Simulation summary

[PBE+D3(BJ)] Bi3GaIn2 in C222, no. 21, +1.6% biaxial strain in the (100) plane, other dimensions held: density of states within about 0.4 eV of the Fermi energy = 0.373 states/eV per atom
[DFT (PBEsol)] W2GeSiO8 in P3m1, no. 156 (remark: doubtful): density of states within about 0.4 eV of the Fermi energy = 0.270 states/eV per atom
[MACE-MPA-0 (machine-learned potential)] Ru3PbO8 in C2/m, no. 12, -3% uniaxial strain along [001]: volume per atom = 11.9 A^3/atom
[DFT (PBEsol)] AlGaP2 in Pmn2_1, no. 31, +3% biaxial strain in the (001) plane, other dimensions held: static dielectric constant = 12.2
[DFT (PBEsol)] RuRb3F6 in I4/mmm, no. 139: formation energy from the elements = -2.25 eV atom⁻¹
[PBE+U] NiK2S2O6 in R-3m, no. 166: maximum atom-resolved spin moment = 1.810 μB
[DFT (PBEsol)] InScO3 in P3m1: K0 = 152 GPa
[DFT (PBE)] SnZnO2 in Imma, no. 74, at 4 GPa: volume per atom = 15.9 A^3/atom
[PET-MAD-S 1.6 (machine-learned potential)] Sn2CuAu in Imm2, no. 44, -3% biaxial strain in the (100) plane: volume per atom = 20.3 A^3/atom
[PBE+D3(BJ)] TiWS2Te2 in P-6m2, no. 187: volume per atom = 20.8 A^3/atom
[DFT (PBEsol)] 8H-SiC: theoretical Eg^dir = 2.745 eV [observed: SiC (3C, F-43m): smallest direct gap 6.0 eV (298 K)]
[GW (G0W0@PBEsol)] half-Heusler CdLiP: theoretical Eg^dir = 1.189 eV [observed: band gap 1.3 eV (half-Heusler)]
[DFT (PBEsol)] TiZrO4 in Cmmm, no. 65, +1% biaxial strain in the (001) plane: theoretical Eg^dir = 2.257 eV [observed: unstrained TiZrO4 (alloy, Pbcn): band gap 3.65 eV (diffuse reflectance at room temperature)]
[r2SCAN meta-GGA] NiPtGeSi in Pm, no. 6 (remark: doubtful: it includes the strain energy of another functional's geometry): formation energy from the elements = -0.48 eV atom⁻¹
[DFT (PBEsol)] B1 CsI, +3% biaxial strain in the (001) plane: crystallographic density Dx = 3.664 g/cm³, mean distance to the closest neighbouring atom = 3.799 Å, minimum first-shell distance around Cs = 3.799 Å, distance from Cs to its farthest first-shell neighbor = 3.937 Å, (001) out-of-plane strain = -0.612 % [observed: unstrained CsI (Pm-3m): density 4.51 g/cm³ (298 K, unactivated)]
[PBE+D3(BJ)] Ga3InTeSe3 in P3m1, no. 156, +0.75% biaxial strain in the (0001) plane: volume per atom = 27.4 A^3/atom
[r2SCAN+D4] Bi2S3 in R-3m, no. 166, +1.5% biaxial strain in the (0001) plane, other dimensions held: E_strain = 4.083 meV atom⁻¹, avg. in-plane stress (+ = tension) = 1.722 GPa
[r2SCAN meta-GGA] LiAuTe4 in P2/c, no. 13, on the lattice of AuAgTe4: mean distance to the closest neighbouring atom = 2.700 Å, average of the 6 shortest interatomic distances from the Li site = 3.040 Å
[DFT (PBEsol)] Co2PtNiGe8 in C2/m, -0.8% biaxial strain in the (001) plane: density of states within about 0.4 eV of the Fermi energy = 0.327 states/eV per atom, E_strain = 1.098 meV atom⁻¹, avg. in-plane stress (+ = tension) = -1.389 GPa
[DFT-LDA] NbTaHfC3 in I4mm, no. 107: crystallographic density Dx = 12.15 g/cm³, mean distance to the closest neighbouring atom = 2.210 Å, unit-cell parameter a = 3.158 Å, lattice parameter c = 13.38 Å, average of the 6 shortest interatomic distances from the Hf site = 2.242 Å
[PBE0@PBE] RbCs2F3 in I4/mmm, no. 139: theoretical Eg^dir = 8.162 eV
[PBE+D3(BJ)] Mo4SSe5Te2 in Pm, no. 6, -2.25% uniaxial strain along [010]: theoretical VBM–CBM gap = 0.47 eV
[GFN1-xTB (tight binding)] h-BN in P6_3/mmc, no. 194, +3% uniaxial strain along [11-20], other dimensions held: E_strain = 20.50 meV atom⁻¹, uniaxial stress (tension positive) = 23.14 GPa
[DFT (PBEsol)] VSiC2 in P3m1, no. 156, on the lattice of NbSiC2: density of states within about 0.4 eV of the Fermi energy = 0.431 states/eV per atom
[PET-OMat-S (machine-learned potential)] MnMoO4 in Cmmm, -0.5% biaxial strain in the (010) plane: E_strain = 8.655 meV atom⁻¹, avg. in-plane stress (+ = tension) = -1.879 GPa
[rSCAN] AlScY2O6 in P-6m2, no. 187 (remark: doubtful: it includes the strain energy of another functional's geometry): formation energy from the elements = -3.75 eV atom⁻¹
[WC] hcp Y: density of states within about 0.2 eV of the Fermi energy = 1.993 states/eV per atom, avg. Fermi velocity vF = 2.559 10⁵ m/s
[DFT (PBEsol)] Nb2ScLaO8 in I-4, no. 82, +3% uniaxial strain along [001], other dimensions held: E_strain = 5.396 meV atom⁻¹, uniaxial stress (tension positive) = 4.998 GPa
[DFT (PBE)] W2VNbGe4Si4 in Pmmm, no. 47: volume per atom = 14.6 A^3/atom
[SevenNet-l3i5 (machine-learned potential)] NiCoIrTi in Pmmm, no. 47: volume per atom = 12.8 A^3/atom
[PET-OMat-S (machine-learned potential)] AgW in Pm-3m, no. 221: formation energy from the elements = 1.18 eV atom⁻¹
[PET-OMat-S (machine-learned potential)] GaAlN2 in R-3m, no. 166: volume per atom = 9.1 A^3/atom